Calculations on Cl6 Cs1 Na1 Rb1 Y1 in F$\bar{4}$3m, no. 216 (-2.4% (001) biaxial strain, out-of-plane dimension fixed) with MACE-MPA-0 (machine-learned potential) yield an energy relative to the unstrained cell of 6.128 meV/atom and a mean in-plane stress, positive in tension of -1.378 GPa.
With DFT (LDA), we obtain for SrPbH2O2ClBr in P3m1 (-0.8% uniaxial strain along [11-20]) a hole mass (harmonic mean over directions) of 1.823 m_e, an energy relative to the unstrained cell of 0.153 meV/atom and a uniaxial stress, positive in tension of -0.344 GPa.
With DD-r2SCANH, we obtain for C$_{12}$H$_{14}$N$_{4}$O$_{6}$Hg in P$\bar{1}$, no. 2 (at the lattice parameters of C$_{12}$H$_{14}$N$_{4}$O$_{6}$Zn) a theoretical smallest direct gap of 5.505 eV.
With DFT (LDA), we obtain for Ag2 Au1 Ni1 in P4/mmm, no. 123 a theoretical band gap of 0.00 eV.
With SCAN, we obtain for Bi1 Br6 Cs1 Sn1 in P$\bar{3}$1m, no. 162 (remark: doubtful: it includes the strain energy of another functional's geometry) a formation energy of -1.12 eV/atom.
Calculations on Ir2 Mo1 Ti3 in P$\bar{3}$m1, no. 164 with AM05 yield a theoretical band gap of 0.00 eV.
With DFT (r2SCAN), we obtain for TiCr2NbO8 in C222 (at 1.5 GPa) a density of states within about 0.4 eV of the Fermi level of 0.182 states/eV per atom, a spin polarisation near the Fermi level of 100 % and a largest spin moment on one atom of 2.479 μB.
With BEEF-vdW, we obtain for Ge6SnSe8 in R-3 a theoretical band gap of 0.48 eV.
With hybrid DFT (HSE06), we obtain for Au1 F5 Pb1 in P$\bar{1}$, no. 2 a volume of 22.0 Å³/atom.
With PBEsol+DMFT, we obtain for NiAgCu2In2 in P3m1 a theoretical band gap of 0.00 eV.
Calculations on ordered Sc$_{0.2}$In$_{0.4}$Al$_{0.2}$Ga$_{0.2}$N in Cm, no. 8 with hybrid DFT (HSE06) yield a theoretical smallest direct gap of 2.454 eV.
With DFT (PBEsol), we obtain for Mo3 Ta3 W2 in Pmmm, no. 47 (ε$_{biax}$ = -1% in the (001) plane) a density of states within about 0.2 eV of the Fermi level of 0.498 states/eV per atom, an energy relative to the unstrained cell of 5.061 meV/atom and a mean in-plane stress, positive in tension of -4.884 GPa.
With r2SCAN+D3(BJ), we obtain for C$_{8}$H$_{6}$N$_{2}$O$_{2}$S$_{4}$ in P$\bar{1}$, no. 2 (external pressure of 3 GPa) an electron effective mass of 0.61 m_e.
Calculations on Au5Co in Cmmm (on the lattice of Ir5Co) with DFT (r2SCAN) yield a magnetic moment of 0.30 μB/atom.
With HSE06+D3(BJ), we obtain for I2 Mn1 in C2/m, no. 12 a magnetic moment of 0.00 μB/atom.
Calculations on Mo3 Ni1 W2 in Pmmm, no. 47 with hybrid DFT (HSE06) yield a lowest optical phonon at the zone centre (negative if imaginary) of -104.9 cm⁻¹.
Calculations on C15 NbCo$_{2}$ in Fd$\bar{3}$m, no. 227 (-3.6% [111] uniaxial strain, lateral dimensions fixed) with DFT (LDA) yield a theoretical band gap of 0.00 eV. Experimentally, unstrained NbCo2 (MgCu2 type, Fd-3m) has a band gap of 0 eV (a metal, no gap).
With hybrid DFT (HSE06), we obtain for Lu3 O3 Sb1 in C2/m, no. 12 (at the lattice parameters of Gd$_{3}$SbO$_{3}$) a theoretical smallest direct gap of 1.007 eV.
Calculations on ordered Hg$_{0.75}$Mg$_{0.25}$S$_{0.5}$Se$_{0.5}$ in Cmm2, no. 35 with DFT (r2SCAN) yield a volume of 26.9 Å³/atom.
With MACE-MPA-0 (machine-learned potential), we obtain for Ca5 In4 Sn1 in P4/mmm, no. 123 a shear modulus (Hill average) of 18.88 GPa, a Young's modulus (Hill average) of 47.32 GPa, an elastic constant C11 of 45.59 GPa, an elastic constant C12 of 24.97 GPa, an elastic constant C13 of 25.24 GPa and an elastic constant C33 of 45.67 GPa.
Calculations on C$_{8}$H$_{10}$N$_{2}$Se$_{6}$ in P1, no. 1 with MS1 (remark: doubtful: the gap is so narrow that the bands may be inverted) yield a hole mass (harmonic mean over directions) of 2.641 m_e.
Calculations on Al1 Ga1 La1 Zn2 in Imm2, no. 44 (ε$_{biax}$ = +0.5% in the (001) plane) with AM05 yield a density of states within about 0.2 eV of the Fermi level of 0.296 states/eV per atom.
With mBEEF, we obtain for double perovskite Ba2FeMoO6 in Fm-3m a density of states within about 0.2 eV of the Fermi level of 0.188 states/eV per atom, a spin polarisation near the Fermi level of -100 % and a largest spin moment on one atom of 3.900 μB. In the lab, Ba2FeMoO6 (Fm-3m) shows an ordered moment of 4.1 μB (for Fe, give or take 0.1, at 10 K, by neutron diffraction, on a powder).
With DFT (PBEsol), we obtain for Ba4SbTe2Cl in I4/mmm a theoretical band gap of 0.43 eV.